ScAg2ZnF7 [Imm2, orthorhombic] / HSE06 / calculated largest spacing between adjacent energy levels near the Fermi level 3.961 eV / calculated HOMO-LUMO gap 3.961 eV
SrClBr [P4/nmm], neutral Cl vacancy, 24-atom cell / GW (G0W0 from HSE06) / calculated largest spacing between adjacent energy levels near the Fermi level 3.377 eV / calculated HOMO-LUMO gap 2.159 eV
zinc gallate spinel / LDA / calculated largest spacing between adjacent energy levels near the Fermi level 2.554 eV / calculated HOMO-LUMO gap 2.554 eV
2H-aluminum nitride, Ni dopant on an Al site, substitution level 1/36 / HSE12s / calculated largest spacing between adjacent energy levels near the Fermi level 3.311 eV / calculated HOMO-LUMO gap 3.311 eV / cell spin magnetic moment 3 μ_B / maximum atom-resolved spin moment 2.054 μ_B [measured: undoped AlN (wurtzite, P63mc): band gap 6.2 eV (300 K, direct)]
Cd2Zn3STe4 [Cm, monoclinic], neutral S vacancy, periodic cell with 40 atoms / GW (G0W0 from r2SCAN) / calculated largest spacing between adjacent energy levels near the Fermi level 1.809 eV / calculated HOMO-LUMO gap 1.809 eV
SbTaO4 [Pnna] / HSE06 / calculated largest spacing between adjacent energy levels near the Fermi level 4.176 eV / calculated HOMO-LUMO gap 4.176 eV [measured: SbTaO4 (Pna21): band gap 3.7 eV (powder, diffuse reflectance)]
tetragonal cesium strontium chloride, Se dopant on a Cl site (2-fold site), substitution level 1/18 / r2SCAN / calculated largest spacing between adjacent energy levels near the Fermi level 3.649 eV / calculated HOMO-LUMO gap 0.819 eV
CsRbIn2O2 [Cm, monoclinic], neutral H interstitial defect, periodic cell with 36 atoms / PBEsol+D3 (remark: doubtful) / calculated largest spacing between adjacent energy levels near the Fermi level 0.325 eV
Cs3IrO4 [I4/mmm, tetragonal], Rh dopant on an Ir site, substitution level 1/4 / HISS (remark: doubtful) / calculated largest spacing between adjacent energy levels near the Fermi level 1.674 eV
wurtzite indium phosphide, Bi dopant on an In site, substitution level 1/24 / CAM-B3LYP / calculated largest spacing between adjacent energy levels near the Fermi level 3.068 eV / calculated HOMO-LUMO gap 3.068 eV [measured: InP (P63mc): band gap 1.42 eV (nanostructure, 300 K, photoluminescence)]
wurtzite zinc telluride [P63mc, hexagonal] / HSE06 / calculated largest spacing between adjacent energy levels near the Fermi level 2.243 eV / calculated HOMO-LUMO gap 2.243 eV [measured: ZnTe (P63mc): band gap 2.3 eV (nanostructure, micro-photoluminescence of single nanowires at room temperature)]
MgGd3AlS7 [P63, hexagonal] / r2SCAN / calculated largest spacing between adjacent energy levels near the Fermi level 2.523 eV / calculated HOMO-LUMO gap 2.523 eV
Sr2Sb2O2S3 [C2/m, monoclinic], neutral native O interstitial, periodic cell with 27 atoms / TASK / calculated largest spacing between adjacent energy levels near the Fermi level 2.178 eV / calculated HOMO-LUMO gap 2.178 eV [measured: undoped Sr2Sb2O2S3 (P21/c): band gap 2.44 eV (powder, diffuse reflectance)]
Bi2Se2Te, sheet / LDA / calculated largest spacing between adjacent energy levels near the Fermi level 0.794 eV / calculated HOMO-LUMO gap 0.794 eV
Ca3RuO6 [R-3], neutral O vacancy (site 1 of 2), 40-atom cell / AM05 (remark: doubtful) / calculated largest spacing between adjacent energy levels near the Fermi level 0.253 eV
CuBS2 [I-42d, tetragonal], C dopant on a B site, substitution level 1/10 / HSE06 / calculated largest spacing between adjacent energy levels near the Fermi level 1.421 eV / calculated HOMO-LUMO gap 0.812 eV / cell spin magnetic moment 1 μ_B / maximum atom-resolved spin moment 0.164 μ_B [measured: undoped CuBS2 (I-42d): band gap 3.61 eV (powder, UV-Vis diffuse reflectance)]
B8 magnesium telluride, Ta dopant on a Mg site, substitution level 1/36 / DD-r2SCANH (remark: doubtful) / calculated largest spacing between adjacent energy levels near the Fermi level 1.020 eV [measured: undoped MgTe (phase not stated): band gap 3.49 eV]
GeAs2Te4 [R-3m, rhombohedral] / TPSSh (remark: doubtful) / calculated largest spacing between adjacent energy levels near the Fermi level 0.604 eV / calculated HOMO-LUMO gap 0.604 eV
Rb2As2SSe3 [P1, triclinic], Ge dopant on an As site (site 1 of 2), substitution level 1/8 / r2SCAN50 / calculated largest spacing between adjacent energy levels near the Fermi level 3.637 eV / calculated HOMO-LUMO gap 3.637 eV / cell spin magnetic moment 1 μ_B / maximum atom-resolved spin moment 0.210 μ_B
Bi2MoO6 [P42/mnm, tetragonal], Sn dopant on a Bi site, doped with 12.5% tin / mTASK / calculated largest spacing between adjacent energy levels near the Fermi level 1.063 eV / calculated HOMO-LUMO gap 0.000 eV [measured: undoped Bi2MoO6 (aurivillius, Pca21): band gap 2.7 eV]
cubic perovskite cesium manganese chloride / HSE06 / calculated largest spacing between adjacent energy levels near the Fermi level 5.316 eV / calculated HOMO-LUMO gap 5.316 eV / maximum atom-resolved spin moment 4.600 μ_B
half-Heusler TiPtGe [F-43m], Te substituting for Ge, 12.5% Te / r2SCAN / calculated largest spacing between adjacent energy levels near the Fermi level 0.673 eV / calculated HOMO-LUMO gap 0.000 eV
MgCoCrS4 [Imma, orthorhombic], Al dopant on a Cr site, substitution level 1/4 / PBEsol / calculated largest spacing between adjacent energy levels near the Fermi level 0.309 eV / calculated HOMO-LUMO gap 0.309 eV
MgSnZn2O4 [Pmm2, orthorhombic], neutral Sn vacancy, periodic cell with 32 atoms / DSH (remark: doubtful: the moment doesn't fit the electron count, so bands are partly filled on this k-mesh) / calculated largest spacing between adjacent energy levels near the Fermi level 0.598 eV / calculated HOMO-LUMO gap 0.000 eV / cell spin magnetic moment 1.489 μ_B / maximum atom-resolved spin moment 0.258 μ_B
MgCdZn4S6 [R3] / DD-r2SCANH / calculated largest spacing between adjacent energy levels near the Fermi level 3.960 eV / calculated HOMO-LUMO gap 3.960 eV
B3Si [Imma], Tl substituting for Si (site 1 of 2), 1 in 16 / HISS (remark: doubtful: the cell isn't fully relaxed) / calculated largest spacing between adjacent energy levels near the Fermi level 1.004 eV / calculated HOMO-LUMO gap 1.004 eV / cell spin magnetic moment 1 μ_B / maximum atom-resolved spin moment 0.142 μ_B [measured: undoped B3Si (Imma): band gap 2.0 eV (diffuse reflectance)]
Cd4Zn4Se7Te [P3m1, trigonal], In dopant on a Cd site (site 3 of 4), substitution level 1/12 / WC / calculated largest spacing between adjacent energy levels near the Fermi level 0.206 eV / calculated HOMO-LUMO gap 0.000 eV
orthorhombic zinc silicon nitride [Pna21, orthorhombic], Se dopant on a Si site, substitution level 1/8 / HSEsol / calculated largest spacing between adjacent energy levels near the Fermi level 2.629 eV / calculated HOMO-LUMO gap 2.629 eV
SrCaTe4 [P4/nbm, tetragonal] / MS0 / calculated largest spacing between adjacent energy levels near the Fermi level 0.498 eV / calculated HOMO-LUMO gap 0.498 eV
Cd6S5Se [P31m, trigonal], neutral S vacancy (site 2 of 2), periodic cell with 36 atoms / HSE06 / calculated largest spacing between adjacent energy levels near the Fermi level 2.573 eV / calculated HOMO-LUMO gap 2.573 eV
CdZn3S2Se2 [Pm, monoclinic], Mg dopant on a Zn site (site 2 of 3), substitution level 1/12 / HSE06 / calculated largest spacing between adjacent energy levels near the Fermi level 2.455 eV / calculated HOMO-LUMO gap 2.455 eV
Li2PtH6 [Fm-3m], In substituting for Pt, 1 in 8 / M05-2X / calculated largest spacing between adjacent energy levels near the Fermi level 2.133 eV / calculated HOMO-LUMO gap 0.000 eV / cell spin magnetic moment 1 μ_B / maximum atom-resolved spin moment 0.083 μ_B